Computed values

| compound | symmetry | system | theory | remark | volume per atom [A^3/atom] | lab value |
|---|---|---|---|---|---|---|
| LaYC$_2$I$_2$ | Cm | - | vdW-DF-cx | - | 25.8 | - |
| Ru-Rh compound Ru$_9$Rh | P-6m2 | -3% biaxial strain in the (0001) plane | DFT (PBEsol) | - | 12.8 | - |
| Pb2CoHgO4 | P4/mmm | - | DFT (PBEsol) | - | 16.2 | - |
| Be3MgO4 | I-42m | -0.5% biaxial strain in the (100) plane | DFT (r2SCAN) | - | 7.9 | - |
| Y-Nb-Pt-Zn compound YNbPtZn | Pm | - | DFT (PBE) | - | 19.5 | - |
| Ta3Nb3V2N8 | P3m1 | -0.8% biaxial strain in the (0001) plane | MACE-MPA-0 (machine-learned potential) | - | 10.3 | - |
| BP | P-6m2 | - | GFN1-xTB (tight binding) | - | 15.9 | BP (F-43m): volume = 11.77 Å³/atom (diffraction) |
| cesium potassium selenide (CsKSe) | F-43m | - | r²SCAN+D4 | - | 44.4 | - |
| ordered Cd$_{0.8}$Hg$_{0.2}$Te | I-4 | -1% biaxial strain in the (001) plane | PET-OMAD-S+D3(BJ) (machine-learned potential) | - | 32.9 | - |
| AlInGa6Sb8 | F-43m | - | DFT (r2SCAN) | - | 29.7 | - |
| gallium oxide | Cc | - | DFT (PBE) | - | 14.0 | Ga2O3 (C2/m): volume = 10.44 Å³/atom (273 K, diffraction) |
| ordered Sn$_{0.5}$Ge$_{0.125}$Si$_{0.375}$ | Pmm2 | - | GFN1-xTB (tight binding) | - | 27.4 | - |
| PtNi$_2$GeSi$_2$ | Pmm2 | at 4 GPa | PET-OMat-S (machine-learned potential) | - | 13.0 | - |
| Mo$_4$Al$_2$CO | P-3m1 | - | MACE-MPA-0 (machine-learned potential) | - | 14.2 | - |
| lanthanum titanium aluminum oxide (La$_3$TiAl$_2$O$_9$) | P4/mmm | - | DFT (PBE) | - | 11.6 | - |
| alpha-quartz silica | P3$_1$21 | - | non-SCC DFTB (tight binding) | - | 12.3 | volume = 12.56 Å³/atom (diffraction) |
| scandium ruthenium nickel oxide (ScRuNi$_2$O$_6$) | R3 | - | DFT (PBE) | not the ground state | 10.5 | - |
| Pt-Pd-Co compound PtPdCo$_2$ | C2/m | - | EAM (force field) | - | 13.0 | - |
| GaAlAsSb | P3m1 | +2% biaxial strain in the (0001) plane | PBE+D4 | - | 26.4 | - |
| aluminum nitride | Fm-3m | - | DFT (PBE) | - | 8.4 | AlN (P63mc): volume = 10.43 Å³/atom (diffraction) |
| Li2TaNbO6 | C2 | -2% uniaxial strain along [010] | DFT (PBEsol) | - | 11.7 | - |
| rock-salt LiBr | Fm-3m | - | optB88-vdW | - | 20.6 | volume = 20.81 Å³/atom (diffraction) |
| Ta3VC4 | Pm-3m | - | DFT (r2SCAN) | - | 10.7 | - |
| SrFeCO$_2$ | P4/mmm | -3% uniaxial strain along [001] | PW91+U | - | 12.2 | - |
| silicon pyrophosphate | P6$_3$/m | -1% biaxial strain in the (0001) plane | DFT (PBEsol) | - | 11.5 | unstrained SiP2O7 (P21/c): volume = 11.01 Å³/atom (diffraction) |
| lead hafnium zirconium oxide (Pb$_3$HfZr$_2$O$_9$) | P4/mmm | at 10 GPa | DFT (PBE) | - | 13.8 | - |
| Ni-Cu-Al compound NiCu$_2$Al$_3$ | Fmm2 | - | SevenNet-l3i5 (machine-learned potential) | doubtful: it relaxed to a cell whose proportions differ from the given one's by over 8% | 13.8 | - |
| Ta2O5 | Cmmm | -0.8% uniaxial strain along [100] | DFT (r2SCAN) | - | 13.8 | unstrained Ta2O5 (Pmmm): volume = 12.73 Å³/atom (diffraction) |
| B$_2$NP | R3m | - | DFT (PBE) | - | 8.9 | - |
| tantalum niobium selenide (TaNbSe$_5$) | I4mm | - | DFT (PBE) | - | 40.1 | - |
| ordered W$_{0.8}$Mo$_{0.2}$N | Cm | +2% uniaxial strain along [100] | DFT (PBE) | - | 10.4 | - |
| ordered InP$_{0.5}$Sb$_{0.5}$ | P3m1 | - | DFT (PBEsol) | - | 29.8 | - |